First-principles data

HSE06@PBE run on BaAg2O2 (No. 141) finished: theoretical smallest direct gap = 3.109 eV
HSE06@PBE run on CdF2 (No. 164) finished: theoretical smallest direct gap = 4.633 eV; vs experimental value: CdF2 (Fm-3m): smallest direct gap 8.7 eV
DFT-HSE06 run on Pb4S3Se (R-3m) finished: theoretical smallest direct gap = 0.743 eV
HSE03 run on Ge3Hf3N8 (No. 6) finished: theoretical smallest direct gap = 2.640 eV
HSE06@PBE run on CdZnTe2 (No. 156) finished: theoretical smallest direct gap = 1.349 eV
DFT-PBEsol run on Zn2AsF (No. 160), at 10 GPa finished: theoretical smallest direct gap = 0.461 eV
WC run on TiS2, two-dimensional (2D) nanosheet, on the lattice of TiSe2 finished: theoretical smallest direct gap = 0.487 eV
LDA (VWN) run on Zr2S3Se, two-dimensional (2D) nanosheet, +0.8% biaxial strain in its plane finished: theoretical smallest direct gap = 0.998 eV
GLLB-SC run on rocksalt BaTe (No. 225), -4.5% uniaxial strain along [111] finished: theoretical smallest direct gap = 3.227 eV
DFT-HSE06 run on ScBi2AlO6 (No. 148) finished: theoretical smallest direct gap = 3.904 eV
DFT-PBE run on wurtzite MgTe finished: theoretical smallest direct gap = 2.397 eV; vs experimental value: band gap 3.49 eV (β, wurtzite, direct)
DFT-PBEsol run on Sb3GaSe4Te2, sheet, +0.5% biaxial strain in its plane finished: theoretical smallest direct gap = 0.518 eV